Crystal & Space group & Case & Method & Remark & Result & measured \\
\hline
hexagonal perovskite rubidium nickel chloride & - & - & HSE06 hybrid DFT & - & net magnetic moment 0.4 μB/atom & - \\
Hf1 S8 Sn2 Zr1 & P3m1, No. 156 & ε$_{biax}$ = +1.6% in the (0001) plane, all other strains zero & PBE+D3(BJ) & - & mean electron effective mass 0.66 m_e & - \\
Li8PbO6 & R-3 & - & DFT (PBEsol) & - & lowest optical phonon at the zone centre (negative if imaginary) 172.9 cm⁻¹; mean electronic relative permittivity 3.696; long-wavelength refractive index (mean over directions) 1.922; birefringence (extraordinary less ordinary index) 0.054 & - \\
Nb1 O8 V3 & P2/m, No. 10 & - & DFT (PBEsol) & - & density of states within about 0.4 eV of the Fermi level 0.497 states/eV per atom; spin polarisation near the Fermi level 82.53 %; largest spin moment on one atom 1.060 μB & - \\
scandium tantalate & Pc, No. 7 & at p = 6 GPa & DFT (PBEsol) & - & volume 10 Å³/atom & - \\
tin triphosphide & R-3m, No. 166 & [0001] axis strained uniaxially by +4.5% & r2SCAN meta-GGA & - & density of states within about 0.2 eV of the Fermi level 0.207 states/eV per atom; energy relative to the unstrained cell 4.664 meV/atom; uniaxial stress, positive in tension 1.365 GPa & - \\
C4 Nb1 Ti7 & R3m, No. 160 & +2.4% (10-10) biaxial strain & PET-MAD-S 1.6 (machine-learned potential) & - & energy relative to the unstrained cell 10.21 meV/atom; mean in-plane stress, positive in tension 5.847 GPa & - \\
Si1 Sn1 & P3m1, No. 156 & ε$_{biax}$ = -1.5% in the (0001) plane, all other strains zero & DFT (PBE) & - & mean distance to the nearest neighbour 2.533 Å; shortest distance from Sn to its first shell of neighbours 2.595 Å; longest distance from Sn to its first shell of neighbours 2.860 Å & - \\
N3 Nb1 Ti2 & P-3m1, No. 164 & same cell size and shape as Zr$_{2}$NbN$_{3}$ & AM05 & - & density of states within about 0.2 eV of the Fermi level 0.569 states/eV per atom & - \\
cadmium iodide & - & 2D form & PBEsol+D3 & without LO-TO splitting & highest zone-center phonon frequency 161 cm-1 & - \\
cubic perovskite BaMoO$_{3}$ & - & - & DFT (PBE) & - & volume 13 Å³/atom & - \\
ZnSiO3 & C2/m & - & r2SCAN meta-GGA & - & volume 9 Å³/atom & ZnSiO3 (C2/c): volume = 11.05 Å³/atom (diffraction) \\
Ba1 O4 Sn3 & Cm, No. 8 & - & DFT-LDA & - & theoretical smallest direct gap 0.858 eV & - \\
SnSi4C5 & R3m & -0.5% biaxial strain in the (0001) plane & DFT (PBE) & - & lattice constant a 3.177 Å; lattice constant c 39.48 Å; density 4.202 g/cm³; mean distance to the nearest neighbour 1.910 Å; shortest distance from Si to its first shell of neighbours 1.849 Å; longest distance from Si to its first shell of neighbours 1.938 Å & - \\
Br1 Cs2 P1 Rb2 & R-3m, No. 166 & - & HSE03 & doubtful: the step to a band edge, which was taken from another method's bands, may not hold here & theoretical smallest direct gap 0.540 eV & - \\
Se5 Sn2 Te3 Zr2 & - & 2D form & PW91 & doubtful: it includes the strain energy of another functional's geometry & formation energy -0.7 eV/atom & - \\